Simulation summary

PBE+D3 gives As at the Se position in SnSSe in P3̄m1 (1 in every 8 substituted) (remark: doubtful: the moment doesn't fit the electron count, so bands are partly filled on this k-mesh) a calculated widest gap in the density of states around E_F of 0.334 eV and a calculated E_LUMO − E_HOMO of 0.000 eV. In experiments on SnSSe (alloy, P-3m1), the band gap is 1.59 eV (nanostructure, diffuse reflectance). GGA-PBE gives InGa3Al2P6 in P3m1 a calculated widest gap in the density of states around E_F of 1.020 eV and a calculated E_LUMO − E_HOMO of 1.020 eV. PBEsol0 gives ScLuSi₂O₇ in C2 a calculated widest gap in the density of states around E_F of 7.339 eV and a calculated E_LUMO − E_HOMO of 7.339 eV. GGA-PBEsol predicts that a neutral O vacancy (site 9 of 9) in La5YO9 in Cm (30-atom cell) has a calculated widest gap in the density of states around E_F of 2.918 eV and a calculated E_LUMO − E_HOMO of 0.486 eV. GFN1-xTB (tight binding) gives a 2D form of Mo₃S₄Se₂ a calculated widest gap in the density of states around E_F of 1.252 eV and a calculated E_LUMO − E_HOMO of 1.252 eV. RPBE predicts that ordered Ge₀.₅Si₂.₅N₄ in I4̄ has a calculated widest gap in the density of states around E_F of 3.628 eV and a calculated E_LUMO − E_HOMO of 3.628 eV. HSE06@PBE gives Si2CO6 in C2 a calculated widest gap in the density of states around E_F of 8.273 eV and a calculated E_LUMO − E_HOMO of 8.273 eV. r²SCAN gives the neutral O vacancy (site 1 of 6) in ordered W₀.₅Mo₀.₅O₃ in Pc (supercell size: 32 atoms) a calculated widest gap in the density of states around E_F of 1.343 eV and a calculated E_LUMO − E_HOMO of 0.000 eV. GGA-PBE predicts that ordered In₀.₅Al₀.₅N in P3m1 has a calculated widest gap in the density of states around E_F of 0.302 eV and a calculated E_LUMO − E_HOMO of 0.302 eV. In the lab, In0.5Al0.5N (alloy, wurtzite, P63mc) shows an optical gap of 2.56 eV (film, sputtered on sapphire, degenerate n-type 10^20-10^21 cm-3, Burstein-Moss shifted). HSE gives SnHfSSe₃ in P3m1 a calculated widest gap in the density of states around E_F of 1.162 eV and a calculated E_LUMO − E_HOMO of 1.162 eV. optB86b-vdW predicts that MgZnSiO4 in Imma has a calculated widest gap in the density of states around E_F of 2.941 eV and a calculated E_LUMO − E_HOMO of 2.941 eV. GGA-PBE predicts that Cr at the Ge position in ordered Sn₀.₅Ge₀.₅O₂ in Cmmm (1 in every 4 substituted) has a calculated widest gap in the density of states around E_F of 0.395 eV and a calculated E_LUMO − E_HOMO of 0.063 eV.